Computed values

## VWNi8 (space group Pmmm), superlattice with a 1 + 1 repeat
MACE-MPA-0 (machine-learned potential) results
volume: 12 Å³/atom

## AgLaPdPtAl2 (space group P2/c), superlattice with a 2 + 2 repeat
SevenNet-l3i5 (machine-learned potential) results
volume: 20 Å³/atom

## RuSi2 (space group P4/mmm)
DFT (PBEsol) results
volume: 14 Å³/atom

## YGaSiGe (space group P4/mmm), 2 + 2 superlattice
SevenNet-0 (machine-learned potential) results
volume: 20 Å³/atom

## Fe2CoAl2Ga2 (space group Cmm2), 2 + 2 superlattice
DFT (r2SCAN) results
volume: 13 Å³/atom

## ordered Cu3Si0.5Ge0.5 (space group Pmm2), superlattice with a 1 + 1 repeat
DFT (PBEsol) results
volume: 12 Å³/atom

## ordered Hf0.5Ti0.5S2 (space group P-3m1), superlattice with a 1 + 1 repeat
HSE06+D3 results
volume: 21 Å³/atom

## BaPt2Ag2Au (space group Cccm)
PET-OMAD-S (machine-learned potential) results
volume: 20 Å³/atom

## Pb2CdSnSe2S2 (space group Pm), 3 + 3 superlattice
SOGGA results
volume: 24 Å³/atom

## ZnSe
hybrid DFT (HSE06) results
volume: 23 Å³/atom
experimental value: volume = 22.55 Å³/atom (diffraction)

## LiHg2InSe2S2 (space group P-4), 2 + 2 superlattice
DFT (r2SCAN) results
volume: 26 Å³/atom

## BaSr2TeS2 (space group Cc)
hybrid DFT (HSE06) results
volume: 33 Å³/atom

## TaMoCu3Ni3 (space group P3m1), superlattice with a 2 + 2 repeat
EAM (force field) results
volume: 12 Å³/atom

## Zr2Nb2AlGa (space group P4/nmm), superlattice with a 2 + 2 repeat
DFT (r2SCAN) results
volume: 19 Å³/atom

## Ti2Ta2Ru2Co3Ni3 (space group R3m), 1 + 1 superlattice
MACE-MPA-0 (machine-learned potential) results
volume: 13 Å³/atom

## Ba3Sr3Sn2O2 (space group R-3m), superlattice with a 1 + 1 repeat
DFT (PBEsol) results
volume: 29 Å³/atom

## Ca2MgBeSb2H2 (space group P3m1), superlattice with a 3 + 3 repeat
TM results
volume: 19 Å³/atom

## Ni3Li (space group Pm-3m)
SCAN+rVV10 results
volume: 10 Å³/atom

## PtSe2 (space group R-3m)
r2SCAN+rVV10 results
volume: 23 Å³/atom
experimental value: PtSe2 (P-3m1): volume = 20.18 Å³/atom (diffraction)

## MoCoIr2 (space group P4/mmm)
MACE-MPA-0 (machine-learned potential) results
volume: 14 Å³/atom

## HfTaTeSSe2 (space group Pm), superlattice with a 1 + 1 repeat
r2SCAN+rVV10 results
volume: 24 Å³/atom

## Ta2Pd (space group I4/mcm)
SCAN results
volume: 17 Å³/atom

## Co4LiGaGe2 (space group P4/mmm), superlattice with a 1 + 1 repeat
WC results
volume: 11 Å³/atom

## NbMoN2 (space group P63/mmc)
TM results
volume: 10 Å³/atom